DFT results

Fe2PtPd (space group Pmmm); optB88-vdW; net magnetization: 1.7 μB per atom
ordered Cd₀.₂₅Zn₀.₇₅Se₀.₅Te₀.₅ (space group Pm, monoclinic), +2.4% biaxial strain parallel to (001); HSE06@PBE; calculated min. direct gap: 1.391 eV
ordered In₀.₂₅Ga₀.₇₅Se₀.₅S₀.₅ (space group P3m1, trigonal); optB88-vdW; softest optical mode frequency at q = 0 (negative if unstable): 16.35 1/cm
SrPbZrHfO₆ (space group I4̄, tetragonal); r2SCAN meta-GGA; calculated band-gap energy: 3.9 eV
BaVSi2O7 (space group Cmcm); PBE+U; max. atomic spin moment ms: 1.070 μB
PdAu2In3 (space group R3m), at 4 GPa; MACE-MPA-0 (machine-learned potential); atomic volume: 22 Å³/atom
gamma-silicon nitride; MS2; calculated band-gap energy: 3.9 eV; vs measured: band gap = 4.8 eV (c (cubic))
A15 V₃Sn; DFT (PBE); average DOS within approximately ±0.2 eV of the Fermi level: 1.486 states/eV per atom
LiGaO2 (space group P4/mmm); revTPSS (remark: doubtful: it includes the strain energy of another functional's geometry); heat of formation: -1.9 eV/atom
ordered Sn₀.₅Ge₀.₅Se (space group P4mm, tetragonal); r2SCAN+rVV10; heat of formation: -0.1 eV/atom
cubic LAO (space group Pm3̄m, cubic), applied [001]–[110] shear of +1.12%; WC; calculated min. direct gap: 3.496 eV; vs measured: unstrained LaAlO3 (R-3c): band gap = 5.6 eV (single crystal, optical measurement)
epsilon-Cu3Sn (space group Pmmn), +1.2% biaxial strain in the (001) plane; r2SCAN+rVV10; average DOS within approximately ±0.2 eV of the Fermi level: 0.248 states/eV per atom; strain energy Es: 1.839 meV per atom; average in-plane normal stress (+ tensile, − compressive): 1.678 GPa
InSbPAs (space group Pmm2, orthorhombic); LAK; calculated band-gap energy: 0.0 eV
AlVAs₂I₂ (space group Amm2, orthorhombic); DFT-LDA; net magnetization: 0.0 μB per atom
trigonal selenium; GW (G0W0@PBE); calculated band-gap energy: 1.7 eV; vs measured: band gap = 1.74 eV (hexagonal, 300 K)
zirconium nitride fluoride (space group F4̄3m, cubic), -1% uniaxial strain parallel to [001]; GW (G0W0@PBE); calculated band-gap energy: 4.4 eV
zinc-blende boron phosphide (space group F4̄3m, cubic), +3% uniaxial strain parallel to [111]; DFT (PBE); atomic volume: 12 Å³/atom; vs measured: unstrained BP (F-43m): volume = 11.68 Å³/atom (diffraction)
tungsten vanadium carbide (WVC₂) (space group P3m1, trigonal); PET-OMat-S (machine-learned potential); heat of formation: 0.3 eV/atom
ordered LiTa₀.₅Nb₀.₅O₃ (space group R3̄, rhombohedral); PBE0@PBE; calculated band-gap energy: 5.5 eV
LiFePO4 (space group R-3); LAK (remark: not the ground state); calculated band-gap energy: 0.0 eV
Bi₄O₃S₃ (space group C2, monoclinic); PBE+D3; heat of formation: -0.7 eV/atom
PbSiN2 (space group P3m1), -0.5% biaxial strain in the (0001) plane; HSE06@PBE; calculated min. direct gap: 1.864 eV
Zn2Cd3Sn3O8 (space group P4mm), at 3 GPa; PBE+D3(BJ); average DOS within approximately ±0.4 eV of the Fermi level: 0.230 states/eV per atom
In (space group Pm-3m); DFT (PBE); atomic volume: 30 Å³/atom; vs measured: In (I4/mmm): volume = 26.02 Å³/atom (diffraction)
zirconium tin selenide (ZrSnSe₄) (space group P3̄m1, trigonal), +2.4% biaxial strain parallel to (0001); PBE+D3(BJ) (remark: doubtful: the gap is so narrow that the bands may be inverted); effective mass of electrons: 0.52 m0
TiMo₃Co₈ intermetallic (space group P4̄m2, tetragonal), +2% (001) biaxial strain, out-of-plane dimension fixed; PET-OMat-S (machine-learned potential); strain energy Es: 13.26 meV per atom; average in-plane normal stress (+ tensile, − compressive): 8.468 GPa
wurtzite gallium(III) arsenide; DFT (PBEsol); atomic volume: 23 Å³/atom; vs measured: GaAs (F-43m): volume = 22.59 Å³/atom (diffraction)
titanium orthosilicate (space group F4̄3m, cubic), initial symmetry F4̄3m; SevenNet-0 (machine-learned potential); GH: 24.45 GPa; VRH-averaged elastic modulus E: 68.61 GPa; elastic tensor component C11: 139.1 GPa; elastic tensor component C12: 106.9 GPa; elastic tensor component C44: 32.38 GPa; Poisson's ratio from the Hill-averaged bulk and shear moduli: 0.403
beta-tungsten monoboride, +1.5% uniaxial strain parallel to [001]; r2SCAN meta-GGA; longest center-to-vertex distance in the B coordination polyhedron: 1.887 Å; average Poisson strain: -0.428 %
Sr₃LaTaAl₃O₁₂ (space group Amm2, orthorhombic), +0.8% uniaxial strain parallel to [100]; MACE-MPA-0 (machine-learned potential); strain energy Es: 0.526 meV per atom; uniaxial normal stress (compression negative): 1.757 GPa
dihafnium nitride (space group P4₂/mnm, tetragonal), +2.4% biaxial strain parallel to (110); DFT (PBEsol); atomic volume: 16 Å³/atom
MoCo3 (space group Pm-3m); DFT (PBE); atomic volume: 12 Å³/atom; vs measured: MoCo3 (P63/mmc): volume = 11.69 Å³/atom (diffraction)